DFT results

Pb2SSe (R-3m, No. 166), bismuth substitutional on sulfur, sublattice concentration 1/7; PBEsol; lattice parameter a 4.269 Å; c 20.92 Å; average distance from the dopant site to its 6 nearest neighbors 3.123 Å; atomic volume change ΔΩ/Ω0 1.798 %
Cd3ZnSeTe3 (R3m, No. 160), gallium substitutional on cadmium (site 3 of 3), sublattice concentration 1/12; PBE; lattice parameter a 4.515 Å; c 44.32 Å; average distance from the dopant site to its 4 nearest neighbors 2.764 Å; atomic volume change ΔΩ/Ω0 0.068 %
BAlAsSb (R3m); PBEsol; lattice parameter a 3.842 Å; c 19.26 Å; ρ_calc 4.745 g/cm3; average nearest-neighbour interatomic distance 2.228 Å; mean nearest-neighbour distance of As 2.086 Å
beta-Ti3Au (Pm-3n), Cu substituting for Au, 1 in 8; r2SCAN; lattice parameter a 5.077 Å; average distance from the dopant site to its 12 nearest neighbors 2.816 Å; atomic volume change ΔΩ/Ω0 -0.709 %
Hf4C3N (Pm-3m, No. 221), selenium substitutional on carbon, sublattice concentration 1/12; LDA; lattice parameter a 4.604 Å; average distance from the dopant site to its 6 nearest neighbors 2.472 Å; atomic volume change ΔΩ/Ω0 3.568 %
alpha-MgCl2 (R-3m), under +2% of biaxial strain in the (0001) plane; PBE+D3(BJ); lattice parameter a 3.689 Å; c 17.33 Å; vs measured: unstrained MgCl2 (R-3m): a = 3.632, c = 17.795 Å
In3GaTeSe3 (P3m1, No. 156), arsenic substitutional on selenium (site 3 of 3), dopant: As, 16.7%; PBE+D3(BJ); lattice parameter a 4.068 Å; c 16.33 Å; average distance from the dopant site to its 3 nearest neighbors 2.604 Å; atomic volume change ΔΩ/Ω0 -0.668 %
Fe3Ni2, thin film exposing the (110) face, approximately 8 Å thick, {321} in cubic notation; PBEsol; lattice parameter a 2.421 Å; length of lattice vector b 6.071 Å; average nearest-neighbour interatomic distance 2.333 Å; vertical height h between the lowest and highest atoms 6.685 Å
In5As2Sb3 (I-4m2, No. 119); PBE; lattice parameter a 4.575 Å; c 32.19 Å; ρ_calc 5.369 g/cm3; average nearest-neighbour interatomic distance 2.774 Å; shortest interatomic distance 2.726 Å
TiHfCN (R3m, No. 160), lead substitutional on hafnium, sublattice concentration 1/7; r2SCAN; lattice parameter a 3.174 Å; c 15.55 Å; average distance from the dopant site to its 6 nearest neighbors 2.434 Å; atomic volume change ΔΩ/Ω0 3.161 %
TaNbN2 (P-6m2), O substituting for N, 1 in 18; PBEsol; lattice parameter a 2.950 Å; c 5.559 Å; average distance from the dopant site to its 6 nearest neighbors 2.234 Å; atomic volume change ΔΩ/Ω0 0.259 %
HfNi2Si2 (I4/mmm, No. 139); PBEsol; lattice parameter a 3.711 Å; c 9.611 Å; ρ_calc 8.833 g/cm3; average nearest-neighbour interatomic distance 2.365 Å; shortest interatomic distance 2.241 Å
Sn3Ge3N8 (R3), S substituting for N (next to 3 Sn), 1 in 16; PBEsol; lattice parameter a 10.22 Å; c 6.331 Å; average distance from the dopant site to its 3 nearest neighbors 2.385 Å; atomic volume change ΔΩ/Ω0 4.669 %
ZrTi3O8 (P1); PBE (remark: doubtful: the cells may differ in a second way, such as a distortion that only some of them made, so their differences needn't come from the stated change); lattice parameter a 3.883 Å; average nearest-neighbour interatomic distance 1.927 Å
TaWN2 (Imm2); PBE; lattice parameter a 2.924 Å; length of lattice vector b 5.777 Å; c 5.041 Å; ρ_calc 15.32 g/cm3; average nearest-neighbour interatomic distance 2.207 Å; shortest interatomic distance 2.204 Å
Al, thin film exposing the (0001) face, film thickness ~12 Å; PBE; lattice parameter a 2.840 Å; average nearest-neighbour interatomic distance 2.840 Å; vertical height h between the lowest and highest atoms 9.482 Å
TiSnS4 (P-3m1, No. 164); PBE+D3(BJ); lattice parameter a 3.530 Å; c 11.35 Å
Cd5S4Se (Imm2, No. 44); r2SCAN; lattice parameter a 4.196 Å; length of lattice vector b 20.99 Å; c 5.929 Å; ρ_calc 4.893 g/cm3; average nearest-neighbour interatomic distance 2.556 Å; avg. distance from Cd to its 4 NNs 2.570 Å
Li3Pb (Fm-3m, No. 225), silver substitutional on lead, sublattice concentration 1/8; PBEsol; lattice parameter a 6.583 Å; average distance from the dopant site to its 8 nearest neighbors 2.833 Å; atomic volume change ΔΩ/Ω0 -0.989 %
Cd3ZnSeS3 (Pmm2), As substituting for S (next to 3 Cd and 1 Zn), 1 in 12; PBE; lattice parameter a 4.160 Å; length of lattice vector b 8.310 Å; c 5.908 Å; average distance from the dopant site to its 4 nearest neighbors 2.562 Å; atomic volume change ΔΩ/Ω0 0.792 %
M-type LuTaO4 (C2/c, No. 15), calcium substitutional on lutetium, sublattice concentration 1/4; PBE; lattice parameter a 7.024 Å; length of lattice vector b 10.93 Å; c 5.073 Å; average distance from the dopant site to its 8 nearest neighbors 2.423 Å; atomic volume change ΔΩ/Ω0 1.956 %
ZrGe3O8 (Pmmm, No. 47); PBEsol; lattice parameter a 2.970 Å; length of lattice vector b 6.429 Å; c 6.492 Å
CaPbS2 (R-3m, No. 166), scandium substitutional on calcium, sublattice concentration 1/7; PBEsol; lattice parameter a 4.030 Å; c 20.40 Å; average distance from the dopant site to its 6 nearest neighbors 2.614 Å; atomic volume change ΔΩ/Ω0 -1.275 %
TaNbAs2 (Imm2, No. 44); PBEsol; lattice parameter a 3.426 Å; length of lattice vector b 3.445 Å; c 11.60 Å; ρ_calc 10.28 g/cm3; average nearest-neighbour interatomic distance 2.599 Å; shortest interatomic distance 2.597 Å
MgCd2Zn2Te5 (Imm2, No. 44), arsenic substitutional on tellurium (site 5 of 5), dopant: As, 20%; PBEsol; lattice parameter a 4.333 Å; length of lattice vector b 4.331 Å; c 31.88 Å; average distance from the dopant site to its 4 nearest neighbors 2.541 Å; atomic volume change ΔΩ/Ω0 -4.898 %
Ce2PAs (R-3m); PBEsol; lattice parameter a 4.092 Å; c 20.10 Å; ρ_calc 6.600 g/cm3; average nearest-neighbour interatomic distance 2.880 Å; shortest interatomic distance 2.864 Å
WO3 (Cmcm), Mo substituting for W, 1 in 8; PBE (remark: doubtful: the cells may differ in a second way, such as a distortion that only some of them made, so their differences needn't come from the stated change); lattice parameter a 5.508 Å; length of lattice vector b 5.516 Å; c 7.563 Å; average distance from the dopant site to its 6 nearest neighbors 1.937 Å; atomic volume change ΔΩ/Ω0 -0.116 %
TiSiC2 (P3m1, No. 156); r2SCAN; lattice parameter a 3.201 Å; c 10.56 Å
TaVO5 (P21/m); r2SCAN; lattice parameter a 3.916 Å; length of lattice vector b 3.722 Å; c 12.40 Å; lattice parameter β (conventional cell) 90.09 deg
MnP-type FeP (Pnma, No. 62), biaxially strained by +4.5% in the (001) plane; PBEsol; lattice parameter a 5.328 Å; length of lattice vector b 3.140 Å; c 5.545 Å; vs measured: FeP (orthorhombic MnP-type, Pnma): a = 5.197, b = 3.099, c = 5.794 Å (300 K, Pnma setting, diffraction, on the paper's own axes)
SnO, nitrogen substitutional on oxygen in a sheet, sublattice concentration 1/18; PBEsol; lattice parameter a 3.794 Å; vertical height h between the lowest and highest atoms 2.401 Å; average distance from the dopant site to its 4 nearest neighbors 2.188 Å; ΔA_atom/A_atom 0.727 %
trigonal Se (P3221), Cl substituting for Se, 1 in 27; PBE+D3(BJ); lattice parameter a 4.029 Å; c 5.201 Å; average distance from the dopant site to its 2 nearest neighbors 2.845 Å; atomic volume change ΔΩ/Ω0 -0.689 %